Simulation summary

| Formula | Symmetry | System | measured | Functional | Remark | Result |
|---|---|---|---|---|---|---|
| Sn3Ge2Si | I-4m2 | - | - | mBEEF | - | formation energy 0.09 eV/atom |
| MgLaCu | P4/nmm | - | - | GGA-PBEsol | - | volume 22.7 Å³/atom |
| ZnAsSe | P-3m1 | - | - | r2SCAN meta-GGA | - | formation energy -0.38 eV/atom |
| Zn3Cd2In2S8 | F222 | biaxially strained by -3.6% in the (001) plane, cell otherwise fixed | - | HSEsol | without LO-TO splitting | highest zone-center phonon frequency 367 cm-1 |
| Sc3Pt2In | P4/mmm | - | - | MACE-MPA-0 (machine-learned potential) | - | lowest optical phonon at the zone centre (negative if imaginary) 56.92 cm⁻¹ |
| YGaAl3N5 | Imm2 | +0.5% biaxial strain in the (100) plane | - | SevenNet-l3i5 (machine-learned potential) | - | volume 12.3 Å³/atom |
| Li2AgAsS4 | I-42m | +4.5% biaxial strain parallel to (100) | - | PET-OMat-S (machine-learned potential) | - | volume 22.1 Å³/atom |
| IrPTe | P213 | - | - | DFT-LDA | - | lowest optical phonon at the zone centre (negative if imaginary) 109.5 cm⁻¹ |
| Cs3F2Br | P-3m1 | on the lattice of Cs3F2Cl | - | HSE06 hybrid DFT | - | computed smallest direct gap 5.576 eV |
| NaAg3ZrSe4 | P-43m | -2% biaxial strain parallel to (111) | - | PET-OMAD-S (machine-learned potential) | - | energy relative to the unstrained cell 1.699 meV/atom; mean in-plane stress, positive in tension -0.519 GPa |
| TaW2 | Fd-3m | in the TaV2 lattice | - | HISS | - | computed band gap 0.00 eV |
| HgZn4STe4 | I-4 | - | - | GGA-PBEsol | doubtful | static dielectric constant 13.3 |
| Sn2Cd2SSe3 | R3m | - | - | MACE-MPA-0 (machine-learned potential) | - | volume 25.0 Å³/atom |
| LaY3O | P4/mmm | - | - | HSE06 hybrid DFT | - | formation energy -1.12 eV/atom |
| Ca2PtO4 | Pbam | - | - | r2SCAN meta-GGA | doubtful | hole mass (harmonic mean over directions) 2.080 m_e |
| dehydroxylated pyrophyllite (Al2Si4O11) | P-1 | +2.25% biaxial strain in the (001) plane | - | r2SCAN+D3(BJ) | without LO-TO splitting | highest zone-center phonon frequency 1092 cm-1 |
| SnB2TiS6 | R-3 | - | - | GGA-PBEsol | - | bulk modulus 55 GPa |
| YInH6 | R-3m | - | - | r2SCAN meta-GGA | - | density 4.466 g/cm³; mean distance to the nearest neighbour 1.973 Å; lattice constant a 4.367 Å; lattice constant c 14.17 Å; mean distance from the In site to its 6 nearest neighbours 1.908 Å |
| MgLa2HfO6 | C2/m | - | - | MACE-MPA-0 (machine-learned potential) | - | lowest optical phonon at the zone centre (negative if imaginary) 60.68 cm⁻¹ |
| Ti4PdInC2 | P-6m2 | on the lattice of Ti4CuInC2 | - | GGA-PBEsol | - | phonon-limited resistivity at 300 K 53.3 μΩ cm |
| Cd2MgZn3S6 | P1 | - | - | GGA-PBEsol | - | mean electronic relative permittivity 5.808; long-wavelength refractive index (mean over directions) 2.410 |
| Ge9C | R3m | -0.8% uniaxial strain along [0001] | - | GGA-PBEsol | - | lowest optical phonon at the zone centre (negative if imaginary) 46.13 cm⁻¹ |
| WReTe4 | R3m | - | - | TM | - | density of states within about 0.2 eV of the Fermi level 0.512 states/eV per atom |
| V | Im-3m | +0.75% uniaxial strain along [111] | - | HSE06 hybrid DFT | - | mean Fermi velocity 5.205 10⁵ m/s |
| Ca2SnTe3 | Immm | +2% [010] uniaxial strain | - | r2SCAN meta-GGA | - | energy relative to the unstrained cell 3.709 meV/atom; uniaxial stress, positive in tension 1.744 GPa |
| TiOsCoGa | F-43m | - | - | HSE06 hybrid DFT | - | volume 13.1 Å³/atom |
| Ca2MgRu2 | Immm | - | - | GGA-PBEsol | - | elastic Debye temperature 310.0 K |
| InAl5N6 | P31m | - | - | PET-OMAD-S+D3(BJ) (machine-learned potential) | - | mean lattice thermal conductivity at 300 K 77.23 W/(m K); lattice thermal conductivity across the c axis at 300 K 74.59 W/(m K); lattice thermal conductivity along the c axis at 300 K 82.53 W/(m K); mean lattice thermal conductivity at 300 K with a single isotope of each element 77.49 W/(m K) |
| Al3BN2P2 | Cm | - | - | SG4 | doubtful: the gap is so narrow that the bands may be inverted | hole mass (harmonic mean over directions) 0.359 m_e |
| BeCdSSe | R3m | - | - | PET-MAD-S 1.6 (machine-learned potential) | - | volume 21.0 Å³/atom |
| wurtzite InP | P63mc | -1.6% biaxial strain parallel to (11-20) | InP (P63mc): band gap 1.42 eV (nanostructure, 300 K, photoluminescence) | DFT-LDA | - | computed smallest direct gap 0.491 eV |
| wurtzite MgTe | P63mc | - | volume 33.00 Å³/atom (diffraction) | B1WC | - | volume 33.0 Å³/atom |